{"compound": "WTiO4 (tungsten titanium oxide)", "space_group": "Cmmm", "system": "biaxial ε_∥ = +3%, (010) plane", "method": "r²SCAN", "cell parameter a [Å]": 6.820, "b-axis length [Å]": 6.761, "c [Å]": 2.940, "D_calc [g/cm³]": 7.245, "mean nearest-neighbor separation [Å]": 1.998, "shortest O–X distance (X in the first shell) [Å]": 1.993}
{"compound": "Heusler FeCo2Si", "observed": "formation enthalpy -154 kJ/mol, or -0.398 eV/atom (powder, 298 K, high-temperature direct synthesis calorimetry)", "method": "PBE", "formation energy from the elements [eV atom⁻¹]": -0.36}
{"compound": "Si3GeN4SeO", "space_group": "P1", "system": "biaxial ε_∥ = -1.5%, (100) plane", "method": "r²SCAN", "cell parameter a [Å]": 4.914, "b-axis length [Å]": 5.447, "c [Å]": 5.470, "D_calc [g/cm³]": 4.023, "mean nearest-neighbor separation [Å]": 1.756, "shortest Se–X distance (X in the first shell) [Å]": 2.222}
{"compound": "BaSrRu2O6", "space_group": "Amm2", "system": "+1.5% biaxial strain in the (100) plane", "method": "MACE-MPA-0 (machine-learned potential)", "total energy per atom referenced to zero strain [meV per atom]": 4.364, "mean biaxial stress (tension positive) [GPa]": 3.529}
{"compound": "TaNb2N3 (tantalum niobium nitride)", "space_group": "Amm2", "system": "-1% axial strain in the [100] direction", "method": "PBE", "calculated E_gap [eV]": 0.00}
{"compound": "Li2TaSbO6", "space_group": "R3", "method": "mBJ", "conduction-band effective mass [m0]": 0.68}
{"compound": "zinc-blende SiGe", "method": "GFN1-xTB (tight binding)", "Voigt–Reuss–Hill shear modulus [GPa]": 38.98, "Young's modulus (Voigt–Reuss–Hill average) [GPa]": 99.93, "energy relative to the I-4m2 phase [meV per atom]": 20.81, "Voigt-Reuss-Hill Poisson ratio ν_VRH": 0.282, "empirical Vickers hardness estimate [GPa]": 5.886}
{"compound": "WNb3S8 (tungsten niobium sulfide)", "space_group": "P-6m2", "system": "+2% biaxial strain in (0001), no Poisson relaxation", "method": "r²SCAN", "remark": "doubtful", "density of states within about 0.4 eV of the Fermi energy [states/eV per atom]": 0.510}
{"compound": "Ca2SnO4 (calcium tin oxide)", "space_group": "Pbam", "system": "ε = -1.5% along [001], all other strain components zero", "method": "rigid-ion Morse (force field)", "wavenumber of the lowest-lying optical phonon at the Brillouin zone centre (negative if imaginary) [cm⁻¹]": 95.06}
{"compound": "HfTiO4", "space_group": "Pc", "system": "on the lattice of HfZrO4", "method": "PBEsol", "conduction-band effective mass [m0]": 1.69}
{"compound": "CsLi3S2 (cesium lithium sulfide)", "space_group": "P-3m1", "system": "biaxial ε_∥ = -1%, (0001) plane", "method": "r2SCAN+SOC", "conduction-band effective mass [m0]": 0.44}
{"compound": "W3SnS4Se4", "space_group": "Pmm2", "method": "GFN1-xTB (tight binding)", "remark": "doubtful: it relaxed to a cell whose proportions differ from the given one's by over 8%; without LO-TO splitting", "ω_max(Γ) [cm⁻¹]": 393}
{"compound": "PtSe2 (platinum selenide)", "system": "nanosheet", "method": "SevenNet-0 (machine-learned potential)", "remark": "without LO-TO splitting", "ω_max(Γ) [cm⁻¹]": 169}
{"compound": "RbCu4Te3 (rubidium copper telluride)", "space_group": "P4/mmm", "system": "biaxial ε_∥ = +1.5%, (001) plane", "method": "r²SCAN", "mean atomic volume [Å3/atom]": 24.2}
{"compound": "intermetallic CoPtNi4Cu2", "space_group": "P3m1", "system": "under 5 GPa pressure", "method": "PBEsol", "density of states within about 0.4 eV of the Fermi energy [states/eV per atom]": 1.203, "spin polarization near the Fermi level [%]": -60.02, "maximum local spin moment [μ_B]": 1.690}
{"compound": "K3MoCl6", "space_group": "Fm-3m", "method": "PBE", "remark": "doubtful: it includes the strain energy of another functional's geometry", "formation energy from the elements [eV atom⁻¹]": -1.76}
{"compound": "Sn3SiO8", "space_group": "P2/m", "method": "PBEsol", "formation energy from the elements [eV atom⁻¹]": -1.94}
{"compound": "TaMo3N4 (tantalum molybdenum nitride)", "space_group": "P-3m1", "method": "PBE", "formation energy from the elements [eV atom⁻¹]": -0.52}
{"compound": "Al3PAs2", "space_group": "P3m1", "method": "PBEsol", "conduction-band effective mass [m0]": 0.32}
{"compound": "Pt5Pd3Si8", "space_group": "Pm", "system": "at 3 GPa", "method": "PBEsol", "mean atomic volume [Å3/atom]": 14.5}
{"compound": "spinel CdCr2Se4", "space_group": "Fd-3m", "method": "WC", "remark": "doubtful: it includes the strain energy of another functional's geometry", "formation energy from the elements [eV atom⁻¹]": -0.56}
{"compound": "intermetallic Pd2Pb3", "space_group": "P-3m1", "method": "PBEsol", "D_calc [g/cm³]": 11.98, "mean nearest-neighbor separation [Å]": 2.890, "cell parameter a [Å]": 4.667, "c [Å]": 6.134, "mean first-shell distance ⟨R⟩ for the Pb site [Å]": 3.120}
{"compound": "FeMnSSe", "space_group": "R3m", "method": "vdW-DF", "density of states within about 0.2 eV of the Fermi energy [states/eV per atom]": 0.444, "average v_F [10⁵ m/s]": 3.019, "spin polarization near the Fermi level [%]": 57.52, "maximum local spin moment [μ_B]": 3.661}
{"compound": "SrFeNO2", "space_group": "P4/mmm", "system": "at 5 GPa", "method": "PBEsol", "volumetric strain [%]": -2.933}
{"compound": "beta-Bi2Pd", "system": "-3.6% axial strain in the [110] direction", "observed": "unstrained Bi2Pd (I4/mmm): volume 24.46 Å³/atom (diffraction)", "method": "optB88-vdW", "mean atomic volume [Å3/atom]": 25.2}
{"compound": "Zn2SSe", "space_group": "P3m1", "method": "HSE06@PBE", "calculated E_gap [eV]": 2.57}
{"compound": "Cd4SSe2Te", "space_group": "Pm", "method": "PBE+rVV10L", "remark": "doubtful: it includes the strain energy of another functional's geometry", "formation energy from the elements [eV atom⁻¹]": -0.52}
{"compound": "cubic SrTiO3", "space_group": "Pm-3m", "observed": "band gap 3.1 eV (perovskite, indirect)", "method": "LDA", "calculated E_gap [eV]": 1.73}
{"compound": "LaYH6O6", "space_group": "P-6", "method": "LAK", "conduction-band effective mass [m0]": 0.61}
{"compound": "CaHfFe4", "space_group": "F-43m", "method": "rev-vdW-DF2", "density of states within about 0.2 eV of the Fermi energy [states/eV per atom]": 0.804, "spin polarization near the Fermi level [%]": 17.31, "maximum local spin moment [μ_B]": 1.562}
{"compound": "Pb2CrWTe6 (lead chromium tungsten telluride)", "system": "nanosheet", "method": "PBEsol", "maximum local spin moment [μ_B]": 2.603}
{"compound": "InGaAl2S6 (indium gallium aluminum sulfide)", "space_group": "R3", "method": "MACE-MPA-0 (machine-learned potential)", "mean atomic volume [Å3/atom]": 19.0}